First-principles data

formula & symmetry & system & functional & remark & result & experiment \\
\hline
zinc-blende ZnO & - & - & SCAN & doubtful: it includes the strain energy of another functional's geometry & relative energy (rocksalt phase = 0) -114.2 meV per atom & - \\
Ga3P2As & I-4m2 & - & DFT (PBEsol) & - & heat of formation -0.37 eV atom⁻¹ & - \\
C15 TaV2 & Fd-3m & - & AM05 & - & volume 14.6 Å³/atom & volume = 15.29 Å³/atom (diffraction) \\
B2 MgY & Pm-3m & - & AM05 & - & volume 26.7 Å³/atom & volume = 27.20 Å³/atom (diffraction) \\
hexagonal close-packed Y & - & - & r2SCAN meta-GGA & - & volume 33.5 Å³/atom & volume = 33.01 Å³/atom (diffraction) \\
tetragonal WGeC2 & #115 & - & DFT (PBEsol) & - & heat of formation 0.71 eV atom⁻¹ & - \\
3C-SiC & F-43m & - & DFT (PBEsol) & - & hole effective mass mh* harmonically averaged over directions 0.491 m0 & hole mass = 0.45 m_e (3C) \\
zinc-blende HgSe & F-43m & at 6 GPa & DFT (PBEsol) & - & longitudinal acoustic velocity (polycrystalline average) 3.243 km/s; transverse wave speed cT in a polycrystalline solid 1.026 km/s; Debye temperature (elastic) 116.7 K & HgSe (F-43m) at ambient pressure: Debye temperature = 151 K (from elastic constants, 10 MHz pulse-echo elastic constants) \\